At the r2SCAN, Reuss's bound at 300 K level, columbite-type magnesium niobate shows a r2SCAN Reuss-averaged bulk modulus at room temperature of 143.5 GPa.

At the vdW-DF-cx level, Hg8In (C2/m) shows a crystallographic density D_x of 12.99 g/cm^3, an energy above the convex hull of competing phases of 2 meV atom⁻¹ and a DOS at E_F of 0.28 per eV per atom.

At the DFT-HSE06 level, Cu2HgS2SiTe2 (C2) shows a total magnetic moment per atom of 0.00 Bohr magnetons per atom.

At the r2SCAN+U level, CaCrLaO6Ti (Pc) shows a mean free path at which the normalized cumulative κ_ph reaches 0.5 at 600 K in r²SCAN+U BTE calculations of 28.1 nm and a four-phonon contribution to the total scattering rate of heat-carrying phonons at 600 K (BTE, r2SCAN+U) of 13.3 %.

At the r2SCANh level, AsHO5Zn2 (Pnnm) shows a total magnetic moment per atom of 0.00 Bohr magnetons per atom.

According to HSE06, on the structure from r2SCAN+rVV10, HgITe (C2/m) has an ε_∞ (HSE06) of 7.79.

At the DFT-r2SCAN level, In2Ti3 (R-3m) shows a modulus of rigidity of 51 GPa and a modulus of elasticity in tension of 130 GPa.

According to r2SCAN+U, Mg2MnO6W (R3) has a mean free path at which the normalized cumulative κ_ph reaches 0.5 at room temperature in r²SCAN+U BTE calculations of 49.2 nm and a four-phonon contribution to the total scattering rate of heat-carrying phonons at room temperature (BTE, r2SCAN+U) of 4.8 %.

According to r2SCAN, with independent particles, cubic SrMoO3 (Pm-3m) has an optical constant k of the film at 193 nm of 0.84, a 193 nm refractive index (RI) of the film of 2.05 and an absorber thickness for OD = 3 at λ = 193 nm of 125 nm.

According to DFT-HSE06, La2O5Sn (Pnma) has a cell volume per atom of 16.3 Å³ per atom.

According to r2SCANh, SrCdSi2P4 (I-4) has a calculated bandgap of 1.17 eV.

At the DFT-r2SCAN level, Ge2NaO6Sc (C2/c) shows a Debye velocity v_D of 3.77 km s⁻¹, a maximum sound velocity over all directions of 7.05 km s⁻¹, a minimum sound velocity over all directions of 2.60 km s⁻¹, a polycrystalline acoustic impedance of 24.6 MRayl and a minimum lattice thermal conductivity at room temperature (Cahill model) of 1.13 W/(m K).

According to linear response in r2SCAN, Ga4LaRh (Cmcm) has a total EPC strength of 0.43.

According to Boltzmann equation in r2SCAN, CuInS5Zn3 (P1) has a r2SCAN BTE coherent share of κ_lat at room temperature of 1.75 %, a maximum-to-minimum directional phonon thermal conductivity ratio at room temperature from the r²SCAN functional of 1.16, a lowest directional κ_L at room temperature (r2SCAN) of 11.16 W/(m K), a mean phonon Γ/ω (r2SCAN, 300 K) of 1.9 % and a direction-averaged lattice contribution to the thermal conductivity at room temperature from Boltzmann transport theory at the r2SCAN level of 11.93 W/(m K).

At the BSE on r2SCAN level, lithium sulfide (Li2S) (Fm-3m) shows a linear dichroism in S K-edge XAS of 0.00 Mb and a redshift of the first sulfur K-edge peak from the conduction band onset by the Bethe-Salpeter equation of -0.9 eV.

At the DFT-r2SCAN level, Co3In2S2 (R-3m) shows a maximum magnetic moment on an individual atom of 0.96 Bohr magnetons, a saturation magnetisation μ_0M_s of 0.00 T, an absolute spin polarisation at the Fermi level of 0.00 % and a min(E_non-FM) − E_FM of -8 meV per magnetic atom.

At the DFT-HSE06 level, perovskite gadolinium indate shows a calculated minimum direct band gap of 4.23 eV.

According to r2SCAN+rVV10, the (130) surface of Ba(O2)2 (C2/c) has an electron work function of 4.21 eV.

At the HSEsol level, Bi4MgTe7 (P-3m1) shows a calculated bandgap of 0.86 eV.

According to DFT-r2SCAN, the (001) surface of bismuth niobate (BiNbO4) (Pnna) has a γ_surf of 0.80 J/m².

At the Boltzmann equation in r2SCAN level, chalcopyrite copper gallium telluride (temperature: 300) shows a r2SCAN direction-averaged lattice thermal conductivity κ_L at room temperature of 11.8 W/(m K), a lowest directional κ_L at room temperature (r2SCAN, phonon BTE) of 11.83 W/(m K), a max-to-min anisotropy ratio of the phonon thermal conductivity at room temperature from r²SCAN BTE calculations of 1.00, an average phonon broadening relative to mode frequency at room temperature from the BTE with the r2SCAN functional of 1.01 % and a r2SCAN BTE coherent share of κ_lat at room temperature of 1.31 %. Measurements on it find a thermal conductivity of 6.7 W/(m K) (300 K, less the electrons' part, lattice part).

At the DFT-r2SCAN level, BaCeO6SrZr (P-1) shows a calculated bandgap of 2.63 eV.

At the r2SCAN+rVV10 level, LiPb4Rh (I4/mcm) shows an E_form of -0.19 eV per atom.

According to Boltzmann equation in PET-MAD, on a structure that the potential relaxed and DFT didn't, Cd5STe4 (R3m) (temperature: 300) has an average phonon thermal conductivity at room temperature from Boltzmann transport with an ML potential of 2.84 W/(m K), a lattice thermal conductivity along the most conductive direction at room temperature from the Boltzmann transport equation with a machine-learned potential of 3.07 W/(m K), a lowest directional lattice thermal conductivity at room temperature from the Boltzmann transport equation with a machine-learning interatomic potential of 2.72 W/(m K), a highest-to-lowest directional ratio of lattice thermal conductivity κ_l at room temperature obtained by solving the BTE with a machine learning potential (MLP) of 1.13, a κ_L,avg (300 K, isotopically pure, BTE, MLIP) of 2.86 W/(m K) and an average phonon broadening relative to mode frequency at room temperature from the BTE with a machine-learning force field of 3.70 %.